Calculated properties

Compound	Symmetry	Case	Functional	Remark	Calculated bandgap [eV]	expt.
Mo3 Nb1 S3 Se2 Te3	Pm	-	PBE+D3(BJ)	-	0.00	-
S1 Se1 W1	R3m	nanosheet, 2 ML	r2SCAN	-	1.18	S1 Se1 W1 (R3m): optical gap = 1.77 eV (film, 1 layer, 295 K, micro-photoluminescence peak)
indium monoselenide	R3m	nanosheet, 2 ML	r2SCAN+rVV10	-	1.46	InSe (rhombohedral gamma, R3m): band gap = 1.34 eV (few layers, 12 nm, photoluminescence)
Mg2SiGeAs4	I-4	-	HSE06@PBE	-	1.79	-
ordered Cd0.5Hg0.5Te	-	(11-20)-cut slab, roughly 7 Å in thickness, a {110} face of the cubic parent, outermost tellurium substituted with sulfur	HSE06@PBE	-	1.11	-
chalcopyrite silver gallium diselenide	I-42d	-	r2SCAN0	-	2.13	band gap = 1.83 eV
tin lead iodide (SnPbI4)	P2/m	-	PBEsol+D3(BJ)	-	1.78	-
α-quartz SiO2	P3221	(0001) surface, 9.1 Å film	LAK	-	4.39	bulk SiO2 (α-quartz, P3121): band gap = 8.9 eV
HfZrO4	Pmmn	(010) surface, 5.4 Å film	LDA	-	2.37	-
ordered Sn0.5Ge0.5O2	Cmmm	-	LDA	-	1.24	-
intermetallic CaLaSn	P63/mmc	-	PBEsol	-	0.00	-
diiridium phosphide	-	(111)-cut slab, ~10 Å thick, outermost Ir replaced by Co	PBE	-	0.00	-
ordered InBr0.5I0.5 (010) surface	Amm2	11.6-Å-thick slab	r2SCAN	-	1.50	-
chromium silicon telluride	R-3	nanosheet, 3 ML	rVV10	-	0.54	bulk CrSiTe3 (layered rhombohedral R-3): band gap = 0.4 eV (single crystal, 300 K, UV-visible absorption)
lithium bismuthide	P63/mmc	-	HSE06+D3(BJ)	-	0.87	Li3Bi (Fm-3m): band gap = 0.7 eV (thermal gap)
Pb1 S1 Sn1 Te1 (11-20) surface	R3m	4.4-Å-thick slab	HSE06@PBE	-	1.77	-
Hg2Zn3S4Se	R3m	(11-20) surface, 5.9 Å film	PBEsol	-	1.72	-
S1 Sb2 Te2	-	nanosheet	HSE06+D3(BJ)	-	1.00	-
B2 N1 P1 (11-20) surface	P3m1	4.3-Å-thick slab	HSE06@PBE	-	0.97	-
ordered K1.5Na0.5TeO3	P-3	-	SCAN	-	3.85	-
ordered Sn0.5Ge0.5C	-	nanosheet	HSE06	-	2.58	-
indium hafnium oxide (In2Hf2O7)	C2/m	(010) surface plane, 13.5-Å-thick slab	HSE06@PBE	-	4.27	-
Mo1 Se1 Te1	P63mc	nanosheet, 1 ML	HSEsol	-	1.86	-
rock-salt NaBr	Fm-3m	(110) surface, 16.7 Å film	PBE	-	3.71	bulk NaBr (Fm-3m): band gap = 7.7 eV (single crystal)
rhombohedral Bi2Se3	R-3m	sheet, 3 layers	HSE06@PBE	-	0.71	Bi2Se3 (tetradymite-type layered, R-3m): optical gap = 0.63 eV (few layers, film, 3 layers, optical absorption)
AlBN2	Pmc21	(010) surface, 15.0 Å film	HSE06@PBE	-	3.27	-
zinc germanium arsenide (11-20) surface	R3m	6.0-Å-thick slab	PBE	-	0.00	bulk ZnGeAs2 (I-42d): band gap = 1.16 eV (thermal gap, extrapolated to 0 K, conductivity)
As2 B1 Ga1 (11-20) surface	R3m	3.7-Å-thick slab	HSE06@PBE	-	2.06	-
As1 Bi1 Si1 Zn1 (11-20) surface	R3m	6.2-Å-thick slab	PBEsol	-	0.00	-
ordered Hg0.5Zn0.5Se0.5Te0.5 (11-20) surface	R3m	4.3-Å-thick slab	HSEsol	-	2.38	-
Ba1 I1 P1 Sr1 (11-20) surface	R3m	4.6-Å-thick slab	PBEsol	-	1.40	-
ordered Mg0.4Cd0.4Hg0.2Te0.2Se0.8 (100) surface	C2	14.5-Å-thick slab	HSE06@PBE	doubtful: the cells may differ in a second way, such as a distortion that only some of them made, so their differences needn't come from the stated change	1.83	-